## PdAuSn [I4mm], (110) surface, 7.5 Å film
hybrid DFT (HSE06) results
calculated band-gap energy: 0.00 eV

## Co-Pt-Ni compound Co$_2$Pt$_2$Ni$_7$ [C2/m]
DFT (PBEsol) results
volume: 11.3 Å³ per atom

## Mg-La-Pt-Pd compound Mg$_3$La$_3$Pt$_2$Pd [P$\bar{6}$2m]
DFT (PBEsol) results
remark: without LO-TO splitting
top zone-centre optical mode: 271 cm-1

## Cs2HgSnTe4 [I-42m], (100) face, 9.0 Å thick
SG4 results
calculated lowest direct bandgap: 1.342 eV

## ordered Zr$_{0.5}$Ti$_{0.5}$Pd [P4/mmm], (110) facet, 13.0 Å slab
DFT-LDA results
calculated band-gap energy: 0.00 eV

## niobium telluride (Nb$_5$Te$_4$) [I4/m]
DFT (PBEsol) results
volume: 21.3 Å³ per atom
experiment: volume = 21.63 Å³/atom (diffraction)

## Sc-Hf-Ag compound ScHfAg, (001)-oriented film, film thickness ca. 12 Å, Miller indices {001} in the underlying tetragonal lattice, Li substitution at the outermost Sc positions
DFT (r2SCAN) results
electron work function: 3.59 eV

## sodium silver iodide (Na$_4$AgI$_5$) [R$\bar{3}$m]
DFT (r2SCAN) results
formation energy per atom: -1.35 eV atom⁻¹